HSE predicts that the (11-20) surface of GaVC2 in P63mc (5.0 Å film) has a calculated band gap of 1.01 eV.

rev-vdW-DF2 predicts that TaNbC2 in P4/mmm has a calculated band gap of 0.00 eV.

Experimentally, bulk Al2O3 (θ, C2/m) has a band gap of 7.4 eV. HSE06@PBE predicts that the (100) surface plane of θ-alumina (5.8 Å thick layer) has a calculated band gap of 5.98 eV.

HSE06@PBE predicts that a sheet of AsSbSe2Te in R3m (2 layers) has a calculated band gap of 0.73 eV.

DFT-LDA predicts that the (010) surface plane of ordered Ta₀.₅Nb₀.₅As₀.₅P₀.₅ in Imm2, No. 44 (10.3 Å thick layer) has a calculated band gap of 0.00 eV.

Experiment gives MoSe2 (3-layer polytype, R3m) an optical gap of 1.4 eV (nanostructure, 2 layers, 4 K, photoluminescence). HSE06@PBE predicts that a two-dimensional crystal of 3R-molybdenum diselenide (3-layer slab) has a calculated band gap of 1.38 eV.

GGA-PBEsol gives the (112̄0) surface plane of GaBN₂ in P3m1, No. 156 (7.2 Å thick layer) a calculated band gap of 2.08 eV.

GGA-PBE predicts that CaZn₂AsBi in P3m1, No. 156 has a calculated band gap of 0.00 eV.

GGA-PBEsol predicts that Sc3B5P8 in Pm has a calculated band gap of 0.00 eV.

HSE predicts that ordered Sn₀.₅Ge₀.₅Se₀.₅Te₀.₅ in R3m, No. 160 has a calculated band gap of 0.37 eV.

As measured, PtSe2 (1T, P-3m1) has a band gap of 1.79 eV (monolayer, scanning tunneling spectroscopy). GGA-PBEsol gives a two-dimensional crystal of 1T-platinum diselenide (thickness 1 layer) a calculated band gap of 1.30 eV.

Experiment gives bulk NiAs2 (β, rammelsbergite, marcasite type, Pnnm) a band gap of 0.05 eV (ceramic, thermal gap, approximate, from data at 400-500 K, resistivity vs temperature). r²SCAN predicts that the (001) surface plane of cubic nickel diarsenide (11.6 Å thick layer) has a calculated band gap of 0.00 eV.

As measured, bulk CuAl (body-centered orthorhombic) has a band gap of 0 eV (metallic, no gap). GGA-PBEsol gives the (100) surface plane of CuAl in C2/m, No. 12 (17.3 Å thick layer) a calculated band gap of 0.00 eV.

Measurements on bulk InN (zincblende, F-43m) find a band gap of 0.61 eV (direct). HSE predicts that the (110) surface plane of indium nitride in F4̄3m, No. 216 (5.3 Å thick layer) has a calculated band gap of 1.40 eV.

In the lab, GaAl3O6 (alloy, R-3c) shows a band gap of 7.88 eV (film, XPS energy-loss onset). PBE0@PBE gives the (11-20) surface of GaAl3O6 in R-3 (4.8 Å film) a calculated band gap of 5.43 eV.

r²SCAN predicts that the (101̄0) surface plane of AlNbHfC in P3̄m1, No. 164 (13.9 Å thick layer) has a calculated band gap of 0.00 eV.

PBEsol0 predicts that zinc-blende germanium carbide has a calculated band gap of 3.22 eV.

WC predicts that the (112̄0) surface plane of ordered In₀.₅Al₀.₅Sb in P3m1, No. 156 (6.7 Å thick layer) has a calculated band gap of 0.57 eV.

HSE06@PBE gives the (11-20) surface of Mg2SSe in P3m1 (6.2 Å film) a calculated band gap of 3.89 eV.

GGA-PBE predicts that a two-dimensional crystal of TaCrSe₄ in Pmn2₁, No. 31 (2-layer slab) has a calculated band gap of 0.00 eV.

PBE+D4 predicts that the (11-20) surface of Zn3SSe2 in P3m1 (6.0 Å film) has a calculated band gap of 2.07 eV.

HSE06@PBE gives LaB₂O₄Cl in P1̄, No. 2 a calculated band gap of 7.25 eV.

HSE gives tungsten trisulfide in Pm3̄m, No. 221 a calculated band gap of 0.00 eV.

Measurements on bulk Bi (R-3m) find a smallest direct gap of 0.01 eV (0 K, L-point gap of a semimetal, indirect band overlap). DFT-LDA predicts that the (112̄0) surface plane of rhombohedral bismuth (11.5 Å thick layer) has a calculated band gap of 0.00 eV.